Calculated properties

Task: estimate the DFT-LDA result for In3AlAsP2Sb (space group Ima2) (remark: doubtful: the gap is so narrow that the bands may be inverted).
Answer: m_h* (harmonic average over directions) 0.078 m0

Q: What does GGA-PBEsol give for Mg3Zn2CdS3Se3 (space group P31m)?
A: The ρ_calc is 3.838 g cm⁻³, the mean distance to the closest neighbouring atom is 2.411 Å, the lattice parameter along the a axis is 7.033 Å, the c-axis length is 6.556 Å, the average distance from Cd to its 4 nearest neighbors is 2.606 Å and the average distance from Zn to its 4 nearest neighbors is 2.410 Å.

Q: What does GGA-PBE give for CdZn3Se2Te2 (space group Cmm2)?
A: The effective mass of electrons is 0.07 m0.

Q: What does GGA-PBEsol give for a two-dimensional crystal of PtS2 (space group P-3m1) (4-layer slab)?
A: The calculated energy band gap is 0.34 eV.
When PtS2 (1T layered, P-3m1) is measured, the band gap is 1.03 eV (few layers, film, 3.8 nm, 77 K, STS).

Q: What does GGA-PBEsol give for a thin film exposing the (10-10) face of CrGeTe2 (ca. 11 Å thick, in the ordered crystal's own setting, outermost Te sites occupied by Se) (remark: doubtful: the cell may not be fully relaxed)?
A: The density of states within about 0.2 eV of the Fermi energy is 0.362 states/eV per atom, the spin polarisation in the vicinity of the Fermi level is 82.24 % and the largest on-site spin moment is 3.560 μ_B.

Task: estimate the r2SCAN meta-GGA result for the (010) CdHg2Zn2Te5 surface (space group Imm2) (6.7 Å thick).
Answer: specific surface energy 0.25 J/m^2

Q: What does GFN1-xTB (tight binding) give for NbWMo2S8 (space group Pmm2)?
A: The density of states within about 0.4 eV of the Fermi energy is 0.317 states/eV per atom.

Task: estimate the PET-OMat-S (machine-learned potential) result for Hf3Ru3BiAs2 (space group P3).
Answer: formation enthalpy -0.48 eV atom⁻¹